{"formula": "cubic potassium hexachlorotellurate", "xc": "DFT (LDA)", "mean electron effective mass [m_e]": 0.50}
{"formula": "Bi4Sb", "sg": "I4/mmm", "xc": "PET-OMAD-S (machine-learned potential)", "elastic constant C44 [GPa]": 19.80}
{"formula": "scandium aluminum oxide Sc3AlO6", "sg": "R3", "xc": "SevenNet-0 (machine-learned potential)", "bulk modulus [GPa]": 181}
{"formula": "lanthanum lead hafnium oxide La2PbHfO6", "sg": "R-3", "xc": "DFT (PBE)", "hole mass (harmonic mean over directions) [m_e]": 0.964}
{"formula": "Ba2ZrTiO6", "sg": "Pmm2", "xc": "PET-OMat-S (machine-learned potential)", "volume [Å³/atom]": 14.4}
{"formula": "Hf-Fe-Pt compound Hf2FePt3", "sg": "R-3m", "xc": "DFT (PBEsol)", "lattice constant a [Å]": 5.242, "lattice constant c [Å]": 12.18, "density [g/cm³]": 17.16, "mean distance to the nearest neighbour [Å]": 2.661}
{"formula": "rutile titanium dioxide", "case": "-1% biaxial strain in the (001) plane", "xc": "hybrid DFT (HSE06)", "calculated band gap [eV]": 3.33, "experiment": "unstrained TiO2 (rutile, P42/mnm): band gap 3.0 eV (direct)"}
{"formula": "La2GaAlO6", "sg": "C2/m", "xc": "MACE-MPA-0 (machine-learned potential)", "formation energy [eV/atom]": -3.15}
{"formula": "Nb2MoS5Se", "case": "sheet", "xc": "GFN1-xTB (tight binding)", "calculated band gap [eV]": 0.00}
{"formula": "GeSb2S4", "sg": "I-4m2", "case": "at 4 GPa", "xc": "HSE06+D3(BJ)", "calculated band gap [eV]": 0.00}
{"formula": "TaNb4VN6", "sg": "P-6", "case": "-1% uniaxial strain along [1-100]", "xc": "DFT (r2SCAN)", "density of states within about 0.4 eV of the Fermi level [states/eV per atom]": 0.198, "energy relative to the unstrained cell [meV/atom]": 1.543, "uniaxial stress, positive in tension [GPa]": -4.233}
{"formula": "rutile tin dioxide", "sg": "P42/mnm", "xc": "DFT (LDA)", "volume [Å³/atom]": 11.7, "experiment": "volume 11.91 Å³/atom (diffraction)"}
{"formula": "HgZn3S4", "sg": "P3m1", "case": "+0.75% biaxial strain in the (0001) plane", "xc": "DFT (PBE)", "remark": "doubtful", "static dielectric constant": 11.9}
{"formula": "CdScInO4", "sg": "R3m", "case": "-1.5% uniaxial strain along [0001]", "xc": "DFT (r2SCAN)", "calculated smallest direct gap [eV]": 1.694}
{"formula": "Mg6SSe3Te2", "sg": "P3m1", "xc": "PET-OMat-S+D3(BJ) (machine-learned potential)", "formation energy [eV/atom]": -1.11}
{"formula": "LaSnAlTiO6", "sg": "F-43m", "xc": "DFT (r2SCAN)", "calculated smallest direct gap [eV]": 2.347}